Relaxed structures from a DFT study of C on Se's site in GeSe2 (I-42d)

They can include metastable forms and reference structures, such as a clean host or a free molecule. Learned potentials proposed many of the starting structures, and made any amorphous part.

A periodic cell (CGe16Se31, charge +2), relaxed in r2SCAN+rVV10:
48
Lattice="-11.5864 0 0 0 -11.5864 0 -5.7932 -5.7932 9.6418" pbc="T T T"
Ge -11.569 -11.319 0.033
Ge -11.679 -6.083 0.418
C -11.049 -9.53 0.851
Se -7.261 -7.081 1.019
Se -4.374 -10.064 1.104
Se -4.244 -4.322 1.117
Se -7.167 -1.458 1.126
Se -1.355 -1.267 1.212
Se -10.15 -4.471 1.286
Se -1.749 -7.159 1.681
Ge -5.943 -8.685 2.217
Ge -5.687 -2.861 2.321
Ge -11.544 -2.835 2.367
Ge -11.783 -8.736 2.544
Se -7.399 -10.154 3.357
Se -10.072 -12.996 3.545
Se -4.285 -12.949 3.53
Se -4.62 -7.18 3.516
Se -7.148 -4.304 3.498
Se -13.002 -4.237 3.603
Se -10.246 -7.347 3.69
Se -13.303 -10.155 3.817
Ge -8.595 -2.876 4.716
Ge -2.925 -14.425 4.759
Ge -8.642 -8.732 4.774
Ge -3.211 -8.508 4.818
Se -10.061 -4.378 5.845
Se -7.141 -13.048 5.938
Se -13.207 -7.153 5.924
Se -7.194 -7.287 5.984
Se -4.392 -4.261 5.964
Se -9.977 -10.172 6.088
Se -4.308 -10.176 6.102
Se -13.103 -13.269 6.342
Ge -13.724 -11.061 6.423
Ge -8.687 -5.833 7.129
Ge -8.554 -11.676 7.226
Ge -14.511 -5.644 7.208
Se -7.333 -15.89 8.342
Se -12.883 -9.959 8.298
Se -10.143 -7.253 8.322
Se -12.966 -15.878 8.38
Se -10.067 -13.06 8.402
Se -6.908 -10.454 8.479
Se -15.861 -6.991 8.61
Se -16.103 -14.127 9.386
Ge -11.477 -11.509 9.493
Ge -11.54 -5.799 9.546

A periodic cell (CGe32Se63, charge +2), relaxed in r2SCAN+rVV10:
96
Lattice="0 -11.5864 -9.6418 -11.5864 0 -9.6418 11.5864 0 -9.6418" pbc="T T T"
Se -1.581 -10.224 -25.202
Ge 2.787 -8.72 -24.131
Ge -2.959 -8.729 -23.955
Se -4.375 -10.197 -22.767
Se 1.385 -10.124 -22.837
Se -1.466 -7.281 -22.819
Ge 8.574 -11.566 -21.706
Ge 2.865 -11.534 -21.651
Ge -2.864 -5.756 -21.666
Ge 2.895 -5.813 -21.685
Se -4.376 -7.175 -20.507
Se -1.436 -4.311 -20.458
Se -7.278 -10.158 -20.397
Se -1.473 -10.194 -20.394
Se 4.32 -10.117 -20.436
Se 1.45 -7.216 -20.437
Ge 5.819 -5.841 -19.275
Ge 0.021 -5.746 -19.261
Se 1.422 -10.168 -18.073
Se -4.443 -10.093 -18.093
Se -1.433 -7.177 -18.054
Se -7.313 -7.088 -18.14
Se 1.422 -4.208 -18.105
Se 7.194 -10.168 -18.028
Se 4.362 -7.237 -18.031
Se -4.343 -4.312 -18.045
Se -1.443 -1.155 -18.042
Ge -5.935 -8.657 -16.948
Ge -0.031 -8.705 -16.912
Ge -0.052 -2.759 -16.944
Ge 5.759 -8.723 -16.821
Ge 11.255 -8.684 -16.811
Ge -5.783 -2.881 -16.809
Se -1.495 -10.158 -15.756
Se -7.429 -10.12 -15.831
Se 1.359 -1.265 -15.755
Se -10.293 -7.338 -15.705
Se -4.452 -7.266 -15.728
Se 1.431 -7.249 -15.701
Se -1.413 -4.239 -15.693
Se 4.303 -10.175 -15.637
Se -7.193 -4.332 -15.578
Se 4.293 -4.258 -15.584
Se -4.34 -1.439 -15.6
Se 7.151 -7.304 -15.519
Ge -2.982 -8.735 -14.576
Ge 2.836 -2.651 -14.573
Ge 2.805 -8.743 -14.511
Ge -8.691 -2.908 -14.417
Ge -2.89 -2.886 -14.41
Se -1.519 -7.262 -13.434
Se 1.57 -4.356 -13.436
Se 1.384 -10.174 -13.276
Se -4.43 -10.136 -13.324
Se -7.322 -7.265 -13.334
Se 4.306 -1.336 -13.293
Se -10.137 -4.318 -13.183
Se -4.298 -4.345 -13.179
Se 7.321 -4.291 -13.248
Se -7.282 -1.447 -13.179
Se -1.454 -1.493 -13.146
Se 4.205 -7.533 -12.922
Ge 3.593 -5.325 -12.79
Ge -2.88 -5.885 -12.077
Ge 2.876 -11.546 -12.032
Ge -2.909 -0.054 -11.947
Se -1.105 -4.702 -10.965
Se -1.633 -10.025 -10.891
Se -4.339 -7.294 -10.858
Se 4.385 -4.197 -10.923
Se 7.169 -1.439 -10.852
Se -7.203 -4.401 -10.847
Se -4.374 -1.496 -10.775
Se 1.479 -1.46 -10.827
Se -10.151 -1.22 -10.632
Se 1.207 -8.276 -9.973
Ge 5.816 -5.705 -9.674
Ge -0.032 -11.27 -9.623
Ge -5.818 -0.053 -9.594
Ge -0.005 -0.065 -9.607
Ge 5.746 -0.005 -9.613
Ge -0.134 -6.066 -9.302
C 0.454 -9.455 -8.852
Se -1.415 -1.585 -8.461
Se 1.436 -4.525 -8.401
Se -4.29 -4.436 -8.407
Se -7.2 -1.558 -8.377
Se 4.335 -1.491 -8.408
Se -1.819 -7.048 -8.015
Ge 0.042 -2.972 -7.218
Ge -5.676 -2.946 -7.199
Se 1.489 -1.498 -6.064
Se -4.313 -1.441 -6.008
Se -1.407 -4.316 -5.916
Ge -2.823 -2.821 -4.781
Se -1.448 -1.344 -3.553

A periodic cell (CGe16Se31, charge +1, atomic moments summing to 0.6 μB), relaxed in r2SCAN+rVV10:
48
Lattice="-11.5864 0 0 0 -11.5864 0 -5.7932 -5.7932 9.6418" pbc="T T T"
C -11.534 -9.467 1.034
Se -1.161 -7.937 1
Se -4.335 -4.336 1.131
Se -7.212 -1.422 1.109
Se -1.513 -1.234 1.116
Se -4.33 -10.157 1.198
Se -7.193 -7.233 1.237
Se -10.221 -4.409 1.226
Ge -11.656 -2.767 2.248
Ge -5.78 -2.869 2.314
Ge -5.757 -8.705 2.409
Ge -11.483 -9.017 2.905
Se -10.158 -12.96 3.443
Se -13.06 -4.26 3.443
Se -7.259 -4.302 3.488
Se -4.383 -13 3.56
Se -7.211 -10.187 3.565
Se -4.28 -7.266 3.597
Se -10.112 -7.339 3.719
Se -13.121 -10.253 3.997
Ge -8.721 -2.846 4.641
Ge -2.949 -2.893 4.716
Ge -8.554 -8.76 4.875
Ge -14.579 -8.657 5.017
Se -10.186 -4.376 5.719
Se -7.298 -12.989 5.884
Se -4.367 -4.338 5.946
Se -13.081 -13.117 5.993
Se -7.181 -7.217 5.994
Se -10.071 -10.095 6.119
Se -4.426 -10.148 6.166
Se -13.14 -7.223 6.221
Ge -8.78 -5.788 7.02
Ge -8.723 -11.686 7.241
Ge -14.472 -11.632 7.221
Ge -14.495 -5.602 7.308
Se -7.424 -15.772 8.054
Se -10.165 -7.185 8.324
Se -12.944 -15.775 8.399
Se -15.857 -13.149 8.408
Se -10.155 -13.129 8.442
Se -13.024 -10.187 8.404
Se -7.292 -10.323 8.577
Se -15.944 -6.767 8.789
Ge -11.581 -17.321 9.566
Ge -6.052 -16.908 9.604
Ge -17.298 -11.727 9.605
Ge -11.569 -11.613 9.614

A periodic cell (CGe32Se63, charge +1, atomic moments summing to 0.6 μB), relaxed in r2SCAN+rVV10:
96
Lattice="0 -11.5864 -9.6418 -11.5864 0 -9.6418 11.5864 0 -9.6418" pbc="T T T"
Ge 0.147 -8.997 -26.048
Se -1.455 -10.272 -24.944
Ge 2.979 -8.689 -23.965
Ge -2.899 -8.684 -23.91
Se -4.356 -10.151 -22.772
Se 1.522 -10.09 -22.737
Se -1.456 -7.231 -22.737
Ge 2.916 -5.766 -21.624
Ge -2.921 -5.742 -21.615
Se 4.403 -10.176 -20.45
Se -7.214 -10.035 -20.452
Se -1.433 -10.183 -20.402
Se -4.364 -7.181 -20.411
Se 1.467 -7.179 -20.398
Se -1.471 -4.28 -20.445
Ge -5.827 -11.546 -19.259
Ge 5.841 -5.838 -19.274
Ge -0.003 -5.709 -19.252
Se 1.476 -10.155 -18.066
Se 7.307 -10.191 -18.065
Se -1.415 -7.203 -18.072
Se 1.404 -4.181 -18.108
Se -4.384 -10.115 -18.048
Se 4.43 -7.289 -18.049
Se -7.282 -7.18 -18.046
Se -4.367 -4.312 -18.015
Se -1.487 -1.158 -18.034
Ge -5.847 -8.667 -16.884
Ge 0.03 -8.676 -16.904
Ge 5.892 -8.721 -16.855
Ge -0.04 -2.707 -16.929
Ge -5.796 -2.871 -16.793
Se -1.451 -4.214 -15.753
Se -7.366 -10.106 -15.743
Se -1.434 -10.11 -15.718
Se 7.419 -7.296 -15.708
Se -4.392 -7.245 -15.68
Se 1.488 -7.232 -15.719
Se 4.295 -4.302 -15.705
Se 1.422 -1.342 -15.656
Se 4.431 -10.125 -15.632
Se -7.244 -4.295 -15.565
Se -10.146 -7.288 -15.52
Se -4.379 -1.438 -15.545
Ge -2.92 -8.701 -14.529
Ge 2.941 -8.662 -14.509
Ge 8.695 -2.998 -14.531
Ge 2.881 -2.831 -14.504
Ge -8.711 -2.867 -14.369
Ge -2.902 -2.899 -14.412
Se -4.416 -10.176 -13.425
Se -1.448 -7.219 -13.378
Se 1.461 -10.091 -13.324
Se 4.398 -7.218 -13.32
Se 7.237 -4.38 -13.282
Se 1.469 -4.323 -13.307
Se 4.363 -1.446 -13.283
Se -7.193 -7.181 -13.199
Se -4.319 -4.37 -13.201
Se -10.138 -4.329 -13.166
Se -1.469 -1.538 -13.104
Se -7.333 -1.422 -13.09
Ge 8.566 -0.095 -12.227
Ge -2.882 -5.871 -12.069
Ge 2.971 -5.743 -12.137
Ge 2.865 -11.434 -11.976
Ge 2.961 -0.039 -11.996
Ge -2.896 -0.029 -11.949
Se -1.636 -10.084 -11.209
Se 1.557 -7.286 -11.004
Se 7.227 -1.506 -10.885
Se -4.288 -7.301 -10.813
Se -7.178 -4.36 -10.805
Se 4.343 -4.314 -10.848
Se 1.489 -1.484 -10.828
Se -4.39 -1.437 -10.783
Se -1.453 -4.524 -10.702
Se -10.174 -1.034 -10.519
Ge -0.218 -11.144 -9.654
Ge 0.138 -5.937 -9.706
Ge 5.765 -5.737 -9.59
Ge 0.053 -0.042 -9.61
Ge 5.85 -0.038 -9.625
Se -1.103 -7.963 -8.709
C 0.144 -9.469 -8.633
Se -1.381 -1.539 -8.453
Se -4.342 -4.372 -8.419
Se -7.251 -1.435 -8.429
Se 4.379 -1.42 -8.378
Se 1.475 -4.545 -8.349
Ge -5.804 -2.907 -7.264
Ge 0.03 -2.993 -7.23
Se -4.306 -1.518 -6.076
Se -1.404 -4.453 -6.044
Se 1.441 -1.509 -6.039
Se -1.488 -1.505 -3.706

A periodic cell (CGe16Se31, charge +1, atomic moments summing to 0.5 μB), relaxed in r2SCAN+rVV10:
48
Lattice="-11.5864 0 0 0 -11.5864 0 -5.7932 -5.7932 9.6418" pbc="T T T"
Ge -5.676 -5.727 0.011
Ge -5.748 -11.592 0.221
C -10.369 -10.324 0.703
Se -1.207 -7.451 0.984
Se -4.298 -10.033 1.171
Se -7.11 -7.153 1.243
Se -10.149 -4.321 1.165
Se -4.264 -4.255 1.208
Se -7.204 -1.495 1.314
Se -1.477 -1.365 1.292
Ge -11.231 -8.977 1.985
Ge -11.607 -2.906 2.385
Ge -5.691 -8.593 2.477
Ge -5.732 -2.935 2.502
Se -9.981 -7.45 3.282
Se -12.814 -10.093 3.437
Se -10.155 -13.045 3.577
Se -4.148 -7.165 3.564
Se -13.013 -4.364 3.594
Se -7.257 -4.364 3.634
Se -4.299 -13.046 3.688
Se -7.056 -10.131 3.656
Ge -8.663 -8.76 4.738
Ge -14.179 -8.534 4.731
Ge -8.708 -2.885 4.802
Ge -14.441 -2.939 4.857
Se -4.002 -10.114 5.809
Se -10.182 -4.384 5.939
Se -7.249 -13.04 5.998
Se -10.128 -10.153 5.955
Se -7.333 -7.256 5.979
Se -4.452 -4.322 5.959
Se -12.927 -13.258 6.172
Se -13.023 -6.994 6.232
Ge -14.275 -11.554 7.16
Ge -8.66 -11.552 7.187
Ge -8.747 -5.791 7.189
Ge -14.825 -5.806 7.327
Se -15.906 -12.882 8.241
Se -16.195 -7.429 8.277
Se -7.274 -15.981 8.396
Se -10.058 -12.977 8.448
Se -12.92 -10.101 8.43
Se -7.244 -10.097 8.406
Se -10.245 -7.17 8.46
Se -14.561 -15.844 9.492
Ge -5.751 -11.541 9.538
Ge -5.827 -5.883 9.573

A periodic cell (CGe32Se63, charge +1, atomic moments summing to 0.6 μB), relaxed in r2SCAN+rVV10:
96
Lattice="0 -11.5864 -9.6418 -11.5864 0 -9.6418 11.5864 0 -9.6418" pbc="T T T"
Se -1.291 -10.235 -25.479
Ge -2.683 -8.693 -24.269
Se -4.152 -10.096 -23.019
Se -1.311 -7.228 -23.005
Se 1.49 -10.128 -22.932
Ge 2.926 -11.566 -21.708
Ge -2.802 -11.519 -21.693
Se -1.385 -10.094 -20.458
Se 4.362 -10.145 -20.477
Se -4.27 -7.205 -20.533
Se 1.46 -7.225 -20.498
Se -1.432 -4.362 -20.538
Ge 0.07 -11.548 -19.272
Se -8.922 -10.018 -19.316
Ge 0.014 -5.779 -19.301
Ge 5.807 -5.828 -19.286
Ge -5.651 -5.717 -19.298
Ge -5.748 -11.52 -19.174
C -10.501 -10.332 -18.467
Se 7.234 -10.187 -18.076
Se 1.491 -10.087 -18.067
Se -4.307 -9.998 -18.112
Se -1.416 -7.202 -18.063
Se -7.137 -7.108 -18.075
Se 1.423 -4.323 -18.068
Se 4.379 -7.243 -18.032
Se -4.274 -4.276 -18.011
Se -1.551 -1.481 -17.949
Ge -11.308 -8.997 -17.163
Ge 0.024 -8.659 -16.874
Ge 5.822 -8.721 -16.865
Ge 5.798 -2.941 -16.901
Ge -5.755 -8.589 -16.839
Ge -5.75 -2.85 -16.805
Ge -0.035 -2.921 -16.833
Se -9.977 -7.457 -15.958
Se 7.363 -7.29 -15.764
Se -7.129 -10.142 -15.7
Se -1.484 -10.094 -15.721
Se 4.319 -4.339 -15.696
Se 1.426 -1.429 -15.705
Se 4.373 -10.143 -15.624
Se -4.307 -7.181 -15.617
Se 1.471 -7.237 -15.64
Se -1.431 -4.343 -15.557
Se -7.191 -4.191 -15.476
Se -4.343 -1.422 -15.541
Ge -8.618 -8.739 -14.504
Ge 2.924 -2.838 -14.506
Ge -2.883 -8.665 -14.437
Ge 2.907 -8.7 -14.442
Ge -2.884 -2.887 -14.373
Ge -8.674 -2.737 -14.327
Se -4.35 -10.135 -13.296
Se 1.29 -10.02 -13.275
Se -7.245 -7.226 -13.303
Se 7.298 -4.399 -13.345
Se -10.102 -4.317 -13.275
Se 1.553 -4.325 -13.272
Se 4.367 -1.391 -13.316
Se 4.402 -7.353 -13.187
Se -1.426 -7.252 -13.21
Se -4.307 -4.34 -13.156
Se -1.406 -1.484 -13.159
Se -7.41 -1.182 -12.943
Ge 8.776 -5.822 -12.157
Ge -8.684 -5.794 -12.07
Ge 3.042 -5.739 -12.085
Ge 8.637 -0.051 -12.111
Ge -2.86 -5.81 -11.987
Ge 2.43 -11.532 -11.855
Se 1.477 -7.118 -10.966
Se 4.462 -4.299 -10.865
Se -10.5 -1.598 -10.932
Se 7.198 -1.485 -10.899
Se 1.487 -1.415 -10.851
Se -4.403 -1.298 -10.896
Se -1.55 -10.21 -10.835
Se -4.313 -7.269 -10.815
Se -7.235 -4.382 -10.84
Se -1.446 -4.355 -10.753
Ge 5.795 -0.032 -9.651
Ge 0.082 -5.762 -9.63
Ge 11.434 -0.1 -9.612
Se -1.215 -7.449 -8.567
Se -4.342 -4.332 -8.495
Se 1.525 -4.324 -8.414
Se 4.372 -1.458 -8.399
Se -7.212 -1.439 -8.448
Se -1.366 -1.409 -8.425
Ge 0.073 -2.873 -7.224
Se -1.395 -4.339 -6.095
Se -4.354 -1.484 -6.078
Se 1.455 -1.387 -5.98
Ge -2.887 -2.927 -4.91
Se -1.49 -1.446 -3.714

A periodic cell (CGe16Se31, charge +2), relaxed in HSE06:
48
Lattice="-11.5864 0 0 0 -11.5864 0 -5.7932 -5.7932 9.6418" pbc="T T T"
Ge -11.527 -5.819 0
Ge -5.667 -5.784 0.07
Ge -5.948 -11.599 0.184
Se -1.767 -1.54 0.672
Se -1.295 -7.463 1.077
Se -10.19 -4.185 1.123
Se -4.393 -10.227 1.306
Se -7.143 -7.199 1.251
Se -4.243 -4.316 1.27
Se -7.267 -1.596 1.391
C -11.086 -10.776 1.556
Ge -11.716 -2.585 1.968
Ge -11.531 -8.944 2.323
Ge -5.747 -8.669 2.473
Ge -5.688 -2.95 2.547
Se -10.422 -11.974 2.688
Se -10.027 -7.507 3.383
Se -12.663 -3.946 3.627
Se -4.28 -13.005 3.657
Se -7.148 -10.168 3.655
Se -13.112 -10.114 3.652
Se -4.35 -7.214 3.68
Se -7.019 -4.515 3.79
Ge -14.352 -14.359 4.845
Ge -8.704 -8.842 4.812
Ge -14.472 -8.604 4.877
Ge -7.888 -3.402 5.636
Se -7.261 -12.785 5.716
Se -4.176 -4.321 5.931
Se -10.163 -10.222 6.046
Se -10.062 -4.23 5.969
Se -12.936 -13.001 6.128
Se -4.228 -10.089 6.141
Se -7.435 -7.296 6.068
Se -12.996 -7.184 6.061
Ge -9.009 -5.963 7.197
Ge -8.708 -11.645 7.255
Ge -14.339 -11.515 7.311
Ge -14.429 -5.732 7.254
Se -7.523 -15.948 8.215
Se -7.238 -10.247 8.437
Se -16.021 -7.1 8.364
Se -10.078 -13.084 8.502
Se -15.772 -12.961 8.504
Se -12.878 -10.118 8.524
Se -10.419 -7.282 8.5
Se -13.147 -15.919 8.646
Ge -6.008 -5.76 9.493

A periodic cell (CGe16Se31, charge +1, net moment 1 μB), relaxed in HSE06 with forces of up to 0.13 eV/Å left:
48
Lattice="-11.5864 0 0 0 -11.5864 0 -5.7932 -5.7932 9.6418" pbc="T T T"
Ge -11.556 -5.813 0.079
Ge -5.67 -5.785 0.073
Ge -5.907 -11.598 0.164
Se -1.73 -1.505 0.584
Se -1.338 -7.46 1.131
Se -10.251 -4.144 1.171
Se -4.365 -10.225 1.306
Se -7.136 -7.207 1.26
Se -4.212 -4.347 1.266
Se -7.197 -1.592 1.385
C -11.024 -10.714 1.472
Ge -11.721 -2.449 2.015
Ge -11.603 -9.032 2.328
Ge -5.748 -8.689 2.476
Ge -5.635 -2.95 2.537
Se -10.391 -12.026 2.641
Se -10.107 -7.542 3.38
Se -7.178 -10.186 3.62
Se -12.712 -3.919 3.588
Se -4.268 -12.992 3.666
Se -4.365 -7.245 3.709
Se -13.129 -10.157 3.751
Se -6.99 -4.494 3.78
Ge -8.734 -8.844 4.773
Ge -14.344 -14.351 4.857
Ge -14.489 -8.643 4.913
Se -7.256 -12.779 5.719
Ge -7.857 -3.409 5.65
Se -10.043 -4.251 5.891
Se -7.433 -7.317 6.025
Se -13.014 -7.182 6.048
Se -4.174 -4.299 5.955
Se -10.147 -10.231 6.056
Se -12.955 -12.984 6.157
Se -4.268 -10.095 6.2
Ge -8.995 -5.966 7.148
Ge -8.696 -11.647 7.268
Ge -14.421 -5.728 7.257
Ge -14.376 -11.528 7.351
Se -7.499 -15.952 8.152
Se -16.023 -7.103 8.304
Se -10.417 -7.273 8.446
Se -10.092 -13.087 8.492
Se -7.249 -10.25 8.474
Se -13.125 -15.923 8.647
Se -15.801 -12.958 8.571
Se -12.906 -10.122 8.553
Ge -5.929 -5.712 9.483

A periodic cell (CGe16Se31), relaxed in HSE06 with forces of up to 0.12 eV/Å left:
48
Lattice="-11.5864 0 0 0 -11.5864 0 -5.7932 -5.7932 9.6418" pbc="T T T"
Ge -5.67 -5.758 0.02
Ge -6.114 -11.378 0.083
C -10.35 -10.299 0.653
Se -1.165 -7.477 1.003
Se -4.371 -10.172 1.223
Se -10.15 -4.324 1.178
Se -4.279 -4.309 1.243
Se -7.08 -7.18 1.264
Se -7.235 -1.547 1.291
Se -1.429 -1.342 1.312
Ge -11.171 -9.001 1.968
Ge -11.589 -2.891 2.399
Ge -5.621 -8.629 2.451
Ge -5.757 -2.914 2.456
Se -9.936 -7.474 3.273
Se -12.764 -10.071 3.45
Se -10.124 -13.055 3.58
Se -4.287 -13.054 3.646
Se -4.141 -7.169 3.593
Se -13.004 -4.353 3.592
Se -7.029 -10.1 3.664
Se -7.208 -4.343 3.677
Ge -14.15 -8.531 4.715
Ge -8.625 -8.758 4.759
Ge -14.449 -2.932 4.824
Ge -8.69 -2.896 4.813
Se -3.962 -10.114 5.799
Se -10.1 -10.172 5.948
Se -4.448 -4.308 5.937
Se -7.248 -13.043 6.014
Se -7.366 -7.253 6.047
Se -10.168 -4.354 5.962
Se -12.945 -13.258 6.15
Se -13.029 -6.992 6.246
Ge -14.262 -11.56 7.153
Ge -8.659 -11.566 7.199
Ge -14.844 -5.806 7.302
Ge -8.819 -5.81 7.252
Se -15.902 -12.868 8.225
Se -16.194 -7.419 8.277
Se -7.262 -16.014 8.38
Se -12.898 -10.131 8.428
Se -7.24 -10.13 8.432
Se -10.047 -13 8.456
Se -10.347 -7.057 8.524
Se -14.594 -15.808 9.383
Ge -17.33 -11.559 9.563
Ge -5.792 -5.856 9.577

A periodic cell (CGe16Se31, charge -2), relaxed in HSE06:
48
Lattice="-11.5864 0 0 0 -11.5864 0 -5.7932 -5.7932 9.6418" pbc="T T T"
Ge -11.606 -11.147 0.05
Ge -11.621 -6.319 0.089
C -10.853 -9.651 0.986
Se -10.235 -4.508 0.996
Se -7.135 -1.401 1.107
Se -1.344 -1.277 1.092
Se -4.301 -10.091 1.166
Se -7.106 -7.155 1.218
Se -4.224 -4.302 1.159
Se -1.606 -7.104 1.664
Ge -11.559 -2.911 2.158
Ge -5.676 -2.836 2.306
Ge -11.707 -8.79 2.449
Ge -5.736 -8.669 2.404
Se -10.097 -13.081 3.372
Se -7.18 -4.283 3.431
Se -7.243 -10.126 3.492
Se -13.032 -4.184 3.489
Se -4.33 -12.975 3.584
Se -10.187 -7.348 3.621
Se -4.316 -7.306 3.699
Se -13.025 -10.197 3.806
Ge -8.663 -2.891 4.627
Ge -14.377 -14.319 4.801
Ge -8.672 -8.726 4.756
Ge -14.49 -8.743 4.97
Se -10.105 -4.376 5.769
Se -7.272 -13.035 5.861
Se -4.252 -4.257 5.885
Se -10.069 -10.166 6.008
Se -7.244 -7.302 5.999
Se -13.116 -12.896 6.106
Se -13.066 -7.174 6.058
Se -4.319 -10.047 6.259
Ge -8.681 -5.76 7.069
Ge -8.663 -11.654 7.185
Ge -14.455 -5.641 7.205
Ge -14.706 -11.718 7.655
Se -7.327 -15.833 8.209
Se -12.916 -15.823 8.343
Se -12.883 -10.17 8.309
Se -10.128 -7.147 8.321
Se -10.089 -13.047 8.436
Se -7.051 -10.48 8.403
Se -15.93 -6.861 8.565
Se -15.928 -14.121 9.525
Ge -11.53 -17.294 9.562
Ge -11.492 -11.515 9.59

A periodic cell (CGe16Se31, charge -1, net moment 1 μB), relaxed in HSE06 with forces of up to 0.16 eV/Å left:
48
Lattice="-11.5864 0 0 0 -11.5864 0 -5.7932 -5.7932 9.6418" pbc="T T T"
Ge -11.572 -11.207 0.013
Ge -11.616 -6.204 0.26
C -11.022 -9.526 0.867
Se -4.327 -10.103 1.148
Se -10.171 -4.481 1.101
Se -4.251 -4.326 1.143
Se -7.129 -1.425 1.111
Se -1.301 -1.264 1.143
Se -7.135 -7.183 1.157
Se -1.662 -7.062 1.694
Ge -11.528 -2.878 2.252
Ge -5.668 -2.846 2.316
Ge -5.769 -8.683 2.369
Ge -11.795 -8.75 2.473
Se -10.054 -13.067 3.45
Se -7.269 -10.151 3.456
Se -7.147 -4.308 3.451
Se -13.016 -4.179 3.521
Se -4.321 -12.967 3.572
Se -10.196 -7.391 3.618
Se -4.336 -7.313 3.654
Se -13.033 -10.221 3.799
Ge -8.618 -2.921 4.66
Ge -14.388 -14.311 4.803
Ge -8.655 -8.759 4.761
Ge -14.522 -8.752 4.937
Se -10.076 -4.381 5.809
Se -7.228 -13.059 5.884
Se -4.243 -4.262 5.899
Se -7.236 -7.286 5.955
Se -13.08 -7.189 6.006
Se -13.13 -12.866 6.086
Se -10.016 -10.179 6.072
Se -4.348 -10.038 6.232
Ge -8.687 -5.807 7.091
Ge -8.61 -11.691 7.218
Ge -14.425 -5.651 7.183
Ge -14.717 -11.7 7.618
Se -7.319 -15.873 8.238
Se -12.917 -15.829 8.337
Se -12.9 -10.155 8.285
Se -10.133 -7.188 8.338
Se -6.916 -10.519 8.387
Se -10.062 -13.052 8.461
Se -15.862 -6.891 8.59
Se -16.127 -14.04 9.346
Ge -11.54 -17.318 9.551
Ge -11.518 -11.517 9.557

A periodic cell (CGe16Se31, net moment 2 μB), relaxed in HSE06:
48
Lattice="-11.5864 0 0 0 -11.5864 0 -5.7932 -5.7932 9.6418" pbc="T T T"
Ge -0.146 -0.062 0.002
Se -8.848 -10.199 0.059
C -10.545 -10.326 0.803
Se -1.279 -7.41 1.025
Se -4.161 -10.094 1.188
Se -7.026 -7.236 1.198
Se -10.224 -4.311 1.188
Se -4.242 -4.297 1.203
Se -7.073 -1.403 1.176
Se -1.548 -1.354 1.388
Ge -11.318 -8.946 2.012
Ge -5.584 -8.669 2.414
Ge -11.653 -2.886 2.42
Ge -5.718 -2.887 2.401
Se -9.939 -7.455 3.205
Se -7.232 -4.319 3.532
Se -10.139 -13.062 3.559
Se -7.025 -10.148 3.569
Se -12.811 -9.992 3.591
Se -4.194 -7.178 3.63
Se -4.3 -13.075 3.684
Se -13.019 -4.344 3.67
Ge -8.6 -8.761 4.641
Ge -14.222 -8.478 4.85
Ge -8.692 -2.913 4.75
Ge -14.478 -14.528 4.902
Se -7.254 -7.251 5.839
Se -10.058 -10.155 5.87
Se -4.039 -10.091 5.882
Se -10.127 -4.434 5.879
Se -7.241 -13.077 5.96
Se -4.478 -4.288 6.027
Se -12.975 -13.199 6.149
Se -13.132 -6.937 6.399
Ge -8.636 -11.566 7.121
Ge -8.684 -5.856 7.101
Ge -14.306 -11.544 7.2
Ge -14.91 -5.723 7.515
Se -15.874 -12.884 8.332
Se -16.333 -7.378 8.319
Se -7.312 -16.008 8.352
Se -10.055 -12.966 8.373
Se -7.224 -10.137 8.353
Se -10.046 -7.258 8.414
Se -12.911 -10.118 8.453
Ge -11.42 -17.311 9.593
Ge -5.789 -11.562 9.565
Ge -11.443 -11.541 9.632

A periodic cell (CGe16Se31), relaxed in HSE06 with forces of up to 0.12 eV/Å left:
48
Lattice="-11.5864 0 0 0 -11.5864 0 -5.7932 -5.7932 9.6418" pbc="T T T"
Ge -0.115 -0.063 0.002
C -10.49 -10.325 0.771
Se -1.248 -7.437 1.024
Se -4.194 -10.129 1.21
Se -7.017 -7.239 1.199
Se -10.228 -4.31 1.188
Se -4.24 -4.311 1.213
Se -7.114 -1.455 1.218
Se -1.53 -1.338 1.389
Ge -11.272 -8.965 2.012
Ge -5.57 -8.662 2.422
Ge -11.651 -2.883 2.425
Ge -5.727 -2.913 2.412
Se -9.92 -7.459 3.212
Se -10.128 -13.06 3.552
Se -7.006 -10.136 3.59
Se -12.799 -10.001 3.573
Se -4.175 -7.17 3.629
Se -7.231 -4.343 3.556
Se -4.302 -13.077 3.668
Se -13.015 -4.348 3.668
Ge -8.589 -8.76 4.662
Ge -14.203 -8.477 4.833
Ge -8.69 -2.917 4.751
Ge -14.483 -2.94 4.885
Se -10.054 -10.158 5.878
Se -4.022 -10.087 5.867
Se -7.277 -7.255 5.902
Se -10.134 -4.42 5.889
Se -7.24 -13.072 5.953
Se -4.487 -4.302 5.986
Se -12.983 -13.218 6.159
Se -13.119 -6.934 6.386
Ge -8.634 -11.571 7.126
Ge -8.716 -5.843 7.14
Ge -14.297 -11.538 7.194
Ge -14.923 -5.74 7.463
Se -15.885 -12.872 8.305
Se -16.302 -7.392 8.333
Se -7.296 -16.008 8.363
Se -10.047 -12.981 8.373
Se -12.896 -10.124 8.448
Se -7.235 -10.136 8.368
Se -10.143 -7.194 8.436
Ge -11.559 -17.266 9.641
Se -14.653 -15.884 9.561
Ge -11.431 -11.551 9.63
Ge -5.789 -11.562 9.563
